Calculated properties

| crystal | space group | system | functional | remark | result | experiment |
|---|---|---|---|---|---|---|
| BaSe2 | I4/mmm | - | PET-MAD-S 1.6 (machine-learned potential) | - | volume per atom 33.2 Å³/atom | BaSe2 (C2/c): volume 33.10 Å³/atom (diffraction) |
| fluorite-type CoSi2 | - | - | PBE | - | volume per atom 12.9 Å³/atom | volume 12.87 Å³/atom (diffraction) |
| marcasite FeTe2 | Pnnm | - | rev-vdW-DF2 | - | volume per atom 21.1 Å³/atom | volume 21.44 Å³/atom (diffraction) |
| YTiO3 | R-3c | - | SevenNet-0 (machine-learned potential) | - | frequency of the lowest Γ-point optical mode (negative values denote imaginary frequencies) -125.9 cm-1 | - |
| TiMoRu2 | P4/mmm | - | MS2 | - | formation enthalpy -0.29 eV atom⁻¹ | - |
| AgCrP2Se6 | C2 | - | rev-vdW-DF2 | - | formation enthalpy -0.20 eV atom⁻¹ | - |
| CoFe | C2/m | +4.5% [010] uniaxial strain, lateral dimensions fixed | SevenNet-0 (machine-learned potential) | - | E_strained − E_unstrained 21.58 meV/atom; uniaxial stress (+ tensile, − compressive) 13.17 GPa | - |
| Ga3Al3NAs5 | Pm | - | PBEsol | - | electronic DOS in a window of about ±0.4 eV centered on the Fermi energy 0.037 states/eV per atom | - |
| GdFe10Si2 | Immm | - | PBE+U | - | net magnetic moment μ 1.02 μB/atom | GdFe10Si2 (ThMn12 type, I4/mmm): saturation moment per atom 0.877 μB (4.2 K) |
| Al2NP | R3m | (0001)-plane biaxial strain: -1% | HSE03 | - | calculated bandgap 0.00 eV | - |
| Ga2TeSe | - | free-standing 2D crystal, biaxial strain ε∥ = +1% | PET-OMat-S (machine-learned potential) | without LO-TO splitting | ω_max(Γ) 274 cm-1 | - |
| InGa2N3 | Cm | (100)-plane biaxial strain: +2% | PBE | - | volume per atom 13.5 Å³/atom | - |